DFT results

Ba3ScMn2O9 in P-3m1 was studied in TM, where its magnetic moment per atom equals 0.00 μB/atom.
Sr$_2$Sc$_2$O$_5$ in P4/mmm was studied in SCAN+rVV10, where its average electron effective mass equals 0.75 m₀.
Within AM05, ordered Mg$_{0.5}$Zn$_{0.5}$Pt$_3$ in Fm$\bar{3}$m (biaxially strained by -2.4% in the (111) plane, cell otherwise fixed) is found to have an electronic density of states near the Fermi level (within about 0.2 eV) of 0.829 states/eV per atom.
Rh$_5$Fe in P4/mmm was studied in PET-OMat-S (machine-learned potential) (remark: not the ground state), where its average volume per atom equals 13.6 Å³ per atom.
Within DFT-PBEsol, Cd$_4$SSe$_2$Te in P$\bar{4}$m2 is found to have a single-crystal elastic constant C33 of 61.17 GPa, a single-crystal elastic constant C44 of 20.92 GPa, a ν$_H$ of 0.366, a polycrystalline longitudinal sound velocity of 3.591 km/s, a transverse wave speed c$_T$ in a polycrystalline solid of 1.650 km/s and a Debye temperature from elastic constants of 180.7 K.
Rb$_2$Ag$_2$HfSe$_4$ in C222 was studied in DFT-PBEsol, where its lowest ω$_{opt}$(Γ) (< 0 if imaginary) equals 33.33 cm⁻¹, its relative permittivity ε$_r$ (electronic contribution, averaged over directions) equals 5.291 and its mean long-wavelength refractive index equals 2.300.
B19 VPt in Pmma (+3.6% uniaxial strain along [100]) was studied in TM (remark: doubtful: the average over energy may be far from the value at the Fermi level itself, and can even change the other way), where its electronic density of states near the Fermi level (within about 0.2 eV) equals 1.029 states/eV per atom.
Within DFT-PBEsol, Sc3TiN2 in P63/mmc (at 6 GPa) is found to have a reflectivity at 589 nm of 40.71 %, a n(589 nm) of 2.612, an absorption index k at 589 nm of 2.139, a n(193 nm) of 1.823 and an absorption index k at 193 nm of 1.616.
Within rVV10, C$_{16}$H$_{22}$Br$_6$F$_2$N$_2$Si in P$\bar{1}$ is found to have a lowest ω$_{opt}$(Γ) (< 0 if imaginary) of 23.18 cm⁻¹.
Ba$_2$ScFeO$_6$ in P4/mmm (↑↑↓) was studied in hybrid DFT (HSE06), where its calculated energy band gap equals 0.00 eV.
Within DFT-PBEsol, L12 PdCu3 in Pm-3m (-1.5% uniaxial strain along [110]) is found to have an average volume per atom of 12.2 Å³ per atom. Experiment gives unstrained PdCu3 (Pm-3m) a volume of 12.56 Å³/atom (diffraction).
Cs2Cu2HfSe4 in C222 was studied in r²SCAN+rVV10, where its average electron effective mass equals 0.53 m₀.